Computed values

Q: What does DFT-HSE06 give for orthorhombic NiO₃Te in Pnma?
A: The largest atomic moment is 1.72 μB, the magnetisation is 0.00 T and the lead of parallel spins over the best other order is -21 meV per magnetic atom.
In the lab, NiO3Te (Pnma) shows an ordered moment of 1.88 μB (for Ni, along b, 2.5 K, neutron powder diffraction).

Task: estimate the r2SCAN+U result for monoclinic CoNiO₁₂V₄ in C2 (remark: the magnetic order is undecided).
Answer: largest atomic moment 2.59 μB, magnetisation 0.24 T and lead of parallel spins over the best other order 0.0 meV per magnetic atom

Q: What does DFT-HSE06 give for trigonal CoFe₈Ga₇O₄₈Te₈ in P312?
A: The largest atomic moment is 4.14 μB, the magnetisation is 0.00 T and the lead of parallel spins over the best other order is -18 meV per magnetic atom.

Q: What does DFT-r2SCAN give for monoclinic Ba₄Mo₃O₁₀ in P2₁?
A: The largest atomic moment is 1.17 μB, the magnetisation is 0.00 T and the lead of parallel spins over the best other order is -22 meV per magnetic atom.

Q: What does DFT-r2SCAN give for triclinic BiGd₃Mo₆O₂₄ in P1 (remark: the magnetic order is undecided)?
A: The largest atomic moment is 6.89 μB, the magnetisation is 0.52 T and the lead of parallel spins over the best other order is 0.0 meV per magnetic atom.

Q: What does DFT-r2SCAN give for tetragonal MoSc₂ in P4/nmm (remark: the magnetic order is undecided)?
A: The largest atomic moment is 0.40 μB, the magnetisation is 0.11 T, the size of the spin polarisation at Fermi level is 23 % and the lead of parallel spins over the best other order is 2 meV per magnetic atom.

Task: estimate the DFT-PBEsol result for triclinic Bi₈Ca₈Cl₄₈K₇Mg in P1 (remark: the magnetic order is undecided).
Answer: largest atomic moment 0.27 μB and magnetisation 0.01 T

Task: estimate the DFT-r2SCAN result for hexagonal Sc₃Se in P6̄m2.
Answer: largest atomic moment 0.31 μB, magnetisation 0.22 T, size of the spin polarisation at Fermi level 21 % and lead of parallel spins over the best other order 8 meV per magnetic atom

Q: What does r2SCAN+rVV10 give for tetragonal ordered YMg₀.₇₅Zn₀.₂₅ in P4/mmm?
A: The largest atomic moment is 0.12 μB, the magnetisation is 0.02 T and the size of the spin polarisation at Fermi level is 4 %.

Q: What does DFT-HSE06 give for monoclinic CoO₆Sr₂Te in P2₁/c?
A: The largest atomic moment is 2.63 μB, the magnetisation is 0.00 T and the lead of parallel spins over the best other order is -13 meV per magnetic atom.
In experiments on CoO6Sr2Te (P21/c), the ordered moment is 2.25 μB (for Co, 4 K, neutron powder diffraction).

Q: What does DFT-r2SCAN give for rhombohedral Cr₃Mg₂S₈Sc in R3̄m?
A: The largest atomic moment is 2.79 μB, the magnetisation is 0.00 T and the lead of parallel spins over the best other order is -2 meV per magnetic atom.

Q: What does r2SCANh give for Cr11Si24As in F222?
A: The largest atomic moment is 0.38 μB and the magnetisation is 0.03 T.

Q: What does r2SCAN+rVV10 give for tetragonal Mg₂₃Te₃₂WZn₈ in P4̄2m?
A: The largest atomic moment is 2.36 μB, the magnetisation is 0.00 T and the lead of parallel spins over the best other order is -1 meV per magnetic atom.

Task: estimate the DFT-r2SCAN result for orthorhombic Ba₆Pt in Pnma.
Answer: largest atomic moment 0.02 μB, magnetisation 0.00 T and size of the spin polarisation at Fermi level 0.00 %

Task: estimate the DFT-r2SCAN result for tetragonal CoSc₂ in I4/mcm.
Answer: largest atomic moment 0.87 μB, magnetisation 0.00 T and size of the spin polarisation at Fermi level 0.00 %

Task: estimate the DFT-HSE06 result for monoclinic CoO₅RuSr in C2/c.
Answer: largest atomic moment 2.83 μB, magnetisation 0.11 T and lead of parallel spins over the best other order -206 meV per magnetic atom

Task: estimate the DFT-r2SCAN result for hexagonal Mn₃NiZr₂ in P6₃/mmc.
Answer: largest atomic moment 3.29 μB, magnetisation 0.94 T, size of the spin polarisation at Fermi level 51 % and lead of parallel spins over the best other order 22 meV per magnetic atom

Q: What does r2SCAN+rVV10 give for monoclinic Mn₂NbS₆ in C2/m (remark: the magnetic order is undecided)?
A: The largest atomic moment is 2.67 μB, the magnetisation is 0.00 T, the size of the spin polarisation at Fermi level is 0.00 % and the lead of parallel spins over the best other order is -1 meV per magnetic atom.

Task: estimate the PBE0 result for triclinic CrO₅₆P₁₆Zr₇ in P1̄ (remark: the magnetic order is undecided).
Answer: largest atomic moment 1.66 μB and magnetisation 0.02 T

Task: estimate the DFT-r2SCAN result for BaPaO3 in Pm-3m.
Answer: largest atomic moment 0.73 μB, magnetisation 0.00 T and lead of parallel spins over the best other order -4 meV per magnetic atom

Q: What does DFT-r2SCAN give for monoclinic Ca₃O₆Ru in P2₁/c?
A: The largest atomic moment is 1.11 μB, the magnetisation is 0.18 T, the size of the spin polarisation at Fermi level is 100 % and the lead of parallel spins over the best other order is 5 meV per magnetic atom.

Q: What does r2SCAN+U give for monoclinic MoO₃Sr in C2/m?
A: The largest atomic moment is 1.02 μB, the magnetisation is 0.00 T and the lead of parallel spins over the best other order is -104 meV per magnetic atom.

Q: What does DFT-r2SCAN give for monoclinic C₄Sc₅Zr in C2/m?
A: The largest atomic moment is 0.09 μB, the magnetisation is 0.08 T and the size of the spin polarisation at Fermi level is 33 %.

Q: What does DFT-r2SCAN give for monoclinic NiO₄V in C2/m (remark: the magnetic order is undecided)?
A: The largest atomic moment is 0.90 μB, the magnetisation is 0.18 T and the lead of parallel spins over the best other order is 1 meV per magnetic atom.

Task: estimate the r2SCAN+rVV10 result for tetragonal CeCuGe₂Pt in P4/nmm (remark: the magnetic order is undecided).
Answer: largest atomic moment 0.88 μB, magnetisation 0.00 T and size of the spin polarisation at Fermi level 0.00 %

Task: estimate the DFT-r2SCAN result for Th2Ni7 in R-3m (remark: the magnetic order is undecided).
Answer: largest atomic moment 0.28 μB, magnetisation 0.06 T, size of the spin polarisation at Fermi level 42 % and lead of parallel spins over the best other order 0.0 meV per magnetic atom

Task: estimate the r2SCAN+U result for orthorhombic In₁₁Mo₁₂O₄₈Y in Cmmm (remark: the magnetic order is undecided).
Answer: largest atomic moment 0.56 μB and magnetisation 0.08 T

Q: What does r2SCAN+rVV10 give for Co3Pt7 in C2/m?
A: The largest atomic moment is 2.25 μB, the magnetisation is 0.72 T, the size of the spin polarisation at Fermi level is 24 % and the lead of parallel spins over the best other order is 34 meV per magnetic atom.

Q: What does r2SCAN+U give for Zn7BeFe4(PO4)8 in P1 (remark: the magnetic order is undecided)?
A: The largest atomic moment is 3.51 μB, the magnetisation is 0.30 T and the lead of parallel spins over the best other order is 0.0 meV per magnetic atom.

Task: estimate the DFT-r2SCAN result for tetragonal N₄Ti₅ in I4/m (remark: the magnetic order is undecided).
Answer: largest atomic moment 0.15 μB, magnetisation 0.00 T, size of the spin polarisation at Fermi level 0.00 % and lead of parallel spins over the best other order -3 meV per magnetic atom

Q: What does DFT-r2SCAN give for hexagonal AuGdMg in P6̄2m (remark: the magnetic order is undecided)?
A: The largest atomic moment is 7.23 μB, the magnetisation is 1.31 T, the size of the spin polarisation at Fermi level is 3 % and the lead of parallel spins over the best other order is -3 meV per magnetic atom.

Q: What does DFT-r2SCAN give for rhombohedral Ta₄V₉ in R3̄m (remark: the magnetic order is undecided)?
A: The largest atomic moment is 0.71 μB, the magnetisation is 0.06 T, the size of the spin polarisation at Fermi level is 17 % and the lead of parallel spins over the best other order is 3 meV per magnetic atom.